DFT results

formula & symmetry & system & theory & remark & result & measured \\
\hline
ScTiO3 & Cc & - & r2SCAN+U & - & average volume per atom 11.2 Å^3/atom & - \\
CoAsTe & P2_1/c & pH: 7 & a Pourbaix diagram (r2SCAN, with tabulated energies of ions and oxides) & - & Pourbaix decomposition energy at pH 7 and 1.23 V 3.62 eV/atom; atomic fraction lost to dissolution or gas evolution at pH 7 and 1.23 V (excluding O and H) 67 %; volume of oxygen-bearing solid decomposition products relative to the original volume at 1.23 V and pH 7 0.5 & - \\
KLiCd3S4 & R3m & - & HSEsol & - & net magnetic moment μ 0.00 μB/atom & - \\
HfNbI6 & P-62m & - & r2SCAN+D4 & - & average volume per atom 38.5 Å^3/atom & - \\
Ir2SiS3 & P21 & - & HSE06 & - & calculated direct band gap 1.46 eV & - \\
Heusler Pd2TiSn & Fm-3m & - & PBE & - & net magnetic moment μ 0.00 μB/atom & - \\
CaCd2Al2 & I4/mmm & - & r2SCAN & - & enthalpy of formation -0.21 eV/atom & - \\
TiWC2 & P6_3/mmc & compare: mixture & PBE against the same mixture & - & PBE decomposition energy Ed (compound minus competing-phase mixture) -9 meV/atom & - \\
NaCa2Fe2O5 & C2 & - & PBE+U & - & maximum on-site magnetic moment 3.90 Bohr magnetons; net magnetization 0.00 T; magnetic energy difference ΔE = E_other − EFM (lowest-energy other order) -13 meV per magnetic atom & - \\
Pb2PaO4I & P4/mmm & - & r2SCAN+rVV10 & - & net magnetic moment μ 0.00 μB/atom & - \\
BiSnO2Cl & I4mm & - & r2SCAN+rVV10 & - & enthalpy of formation -1.47 eV/atom & - \\
Tl4Pb3Se3S2 & R-3m & - & r2SCAN+rVV10 & - & crystallographic density Dx 8.11 g/cc; formation energy with respect to competing phases 14 meV/atom; E_coh per atom 3.28 eV/atom & - \\
Rb2(OH)Br & P21/m & - & HSE06 & - & calculated direct band gap 5.07 eV & - \\
antifluorite beryllium carbide & - & - & diffusion Monte Carlo on cohesion (with LDA's fixed nodes, against r2SCAN) & - & DMC correction to E_coh -0.32 eV/atom & - \\
Mg5PbBi2 & I-4m2 & - & r2SCAN & - & crystallographic density Dx 5.25 g/cc; formation energy with respect to competing phases 4 meV/atom; E_coh per atom 2.26 eV/atom & - \\
cubic perovskite strontium chromite & - & - & r2SCAN & - & calculated energy gap 0.00 eV & - \\
barium hexafluorosilicate & R-3m & - & PBE & - & enthalpy of formation -3.52 eV/atom & formation enthalpy = -2952 kJ/mol (standard-value table reproduced from Lange's Handbook) \\
La2FeAs4 & P2_1 & - & r2SCAN & - & calculated energy gap 0.00 eV & - \\
Ca2Lu2O5 & C2/m & - & r2SCAN & - & enthalpy of formation -3.53 eV/atom & - \\
B1 potassium fluoride & - & - & r2SCAN & - & crystallographic density Dx 2.55 g/cc; formation energy with respect to competing phases -548 meV/atom & density = 2.481 g/cm³ (NaCl type, 293 K) \\
CeNi3Al6 & P6/mmm & - & r2SCAN & - & average volume per atom 15.1 Å^3/atom & - \\
RbGeF3 & R3m & - & PBE & - & enthalpy of formation -2.42 eV/atom & - \\
LiGeSiN3 & Cc & - & r2SCAN & - & modulus of elasticity in shear 111 GPa; Young's modulus E 268 GPa & - \\
LiCdI3 & P-3m1 & - & HSE06 & - & calculated energy gap 2.24 eV & - \\
AgGaSi2P4 & Pm & - & HSEsol & - & enthalpy of formation -0.18 eV/atom & - \\
Ho6WO12 & R-3 & - & PBE & 4f moments left out & net magnetic moment μ 0.00 μB/atom & - \\
wolframite-type scandium tantalate & - & - & HSE06 & - & calculated energy gap 5.84 eV & - \\
MgCrN2 & P6_3/mmc & - & r2SCAN & - & enthalpy of formation -0.82 eV/atom & - \\
BaRhSb & P-6m2 & - & r2SCAN & - & average volume per atom 29.4 Å^3/atom & - \\
BiMg2VO6 & Cmcm & - & r2SCAN & - & enthalpy of formation -2.48 eV/atom & - \\
Ga4B9N9S4 & R-3m & start: r²SCAN & GW (G0W0 from r2SCAN) & - & calculated energy gap 2.95 eV & - \\
KPt2Au3 & P6/mmm & - & HSE06 & - & calculated energy gap 0.00 eV & - \\